First-principles data

When InAlO3 [Cm] (+1.6% biaxial strain in the (010) plane, other dimensions held) is calculated with HSE06@PBE, the calculated E_gap is 3.42 eV. When NbMoReWS8 [Pmm2] (+2% biaxial strain in the (010) plane) is calculated with PBE+D3(BJ), the calculated E_gap is 0.00 eV. We ran r2SCAN on Cd3Zn3S5Se [Pmm2] (at 12 GPa) and found that its calculated E_gap is 0.00 eV. We ran GW (G0W0 from PBE) on CaCl2 [Fm-3m] (+3% biaxial strain in the (001) plane, other dimensions held) and found that its calculated E_gap is 7.46 eV. When unstrained CaCl2 (Pnnm) is measured, the band gap is 10.5 eV (single crystal, XPS and quantum yield). We ran HSE06@PBE on Ta2O5 [Cm] and found that its calculated E_gap is 5.06 eV. As measured, Ta2O5 (phase not stated) has a band gap of 4.2 eV (300 K). When Ca2PbF6 [P-3m1] (+1% biaxial strain in the (11-20) plane) is calculated with HSE06@PBE, the calculated E_gap is 6.09 eV. We ran HSEsol on Ba2TiSnO6 [Fm-3m] and found that its calculated E_gap is 4.26 eV. We ran r2SCAN on rhombohedral BaTiO3 and found that its calculated E_gap is 2.85 eV. As measured, BaTiO3 (tetragonal, P4mm) has a band gap of 3.3 eV. We ran PBE0@PBE on a freestanding sheet of Ga2TeSe and found that its calculated E_gap is 2.64 eV. When Ca2Br3Cl [Pm] (+2.4% uniaxial strain along [001]) is calculated with r2SCAN, the calculated E_gap is 5.14 eV. We ran GW (G0W0 from PBE) on zincite (ZnO) (-1.5% biaxial strain in the (0001) plane) and found that its calculated E_gap is 2.02 eV. When unstrained ZnO (P63mc) is measured, the band gap is 3.37 eV (300 K). When CuGe2Pb3O6 [P4mm] is calculated with HSE06 (remark: doubtful: a missing or small moment may come from starting with too little spin, or none), the calculated E_gap is 0.00 eV. When 8H-ZnS is calculated with HSE06@PBE, the calculated E_gap is 3.43 eV. In the lab, ZnS (P63mc) shows a band gap of 3.83 eV (8H). We ran PBE on fcc Ag (+3% uniaxial strain along [110], other dimensions held) and found that its calculated E_gap is 0.00 eV. Experiment gives unstrained Ag (Fm-3m) a band gap of 0 eV (a metal, no gap). We ran GW (G0W0 from PBE) on alpha-Al2O3 [R-3c] (-3.6% biaxial strain in the (0001) plane, other dimensions held) and found that its calculated E_gap is 9.63 eV. When unstrained Al2O3 (sapphire, R-3c) is measured, the band gap is 9.0 eV (300 K). We ran HSE06@PBE on chalcopyrite MgSiP2 [I-42d] (+1.5% biaxial strain in the (001) plane) and found that its calculated E_gap is 1.90 eV. Experimentally, unstrained MgSiP2 (chalcopyrite, I-42d) has a band gap of 2.34 eV (UV-vis-NIR transmittance).